Experimentally, unstrained As2O5 (P212121) has a volume of 12.07 Å³/atom (diffraction). At the LDA level, As₂O₅ (arsenic pentoxide) (Fdd2) (under biaxial strain of -1.2% in the (100) plane) shows an atomic volume of 13.8 A^3/atom.
According to PBEsol, HfZrCrN₃ (Imm2) (remark: doubtful) has an atomic volume of 10.7 A^3/atom.
As measured, TiO2 (P42/mnm) has a volume of 10.41 Å³/atom (diffraction). According to r²SCAN, TiO₂ (titanium dioxide) (P6₃/mmc) has an atomic volume of 24.3 A^3/atom.
At the PBEsol level, Au₂Ag₃In₅Sn₂ (Cm) shows an atomic volume of 21.7 A^3/atom.
At the PET-OMAD-S (machine-learned potential) level, Sc₂BN₃ (P3m1) shows an atomic volume of 11.6 A^3/atom.
Experiment gives SiC (R3m) at ambient pressure a volume of 10.33 Å³/atom (diffraction). According to Tersoff (force field), 4H-SiC (P63mc) (at 4 GPa) has an atomic volume of 9.9 A^3/atom.
At the rev-vdW-DF2 level, Cu₂WS₂Se₂ (P2) (uniaxial [010] strain of +4.5%) shows an atomic volume of 23.4 A^3/atom.
Experiment gives Sr2RuO4 (I4/mmm) a volume of 13.60 Å³/atom (diffraction). At the SevenNet-l3i5 (machine-learned potential) level, layered perovskite Sr2RuO4 (I4/mmm) shows an atomic volume of 14.1 A^3/atom.
Experimentally, SnO2 (P42/mnm) has a volume of 11.91 Å³/atom (diffraction). At the rigid-ion Morse (force field) level, pyrite-type tin dioxide (Pa3̄) shows an atomic volume of 11.1 A^3/atom.
According to PBEsol, Cd2Zn6S6TeSe (Pm) has an atomic volume of 22.0 A^3/atom.
At the WC level, TaNiSi (F-43m) shows an atomic volume of 14.8 A^3/atom.
According to r²SCAN, ordered Ge₀.₃₇₅Si₀.₆₂₅ (Cmm2) (uniaxial [010] strain of -0.8%) has an atomic volume of 20.9 A^3/atom.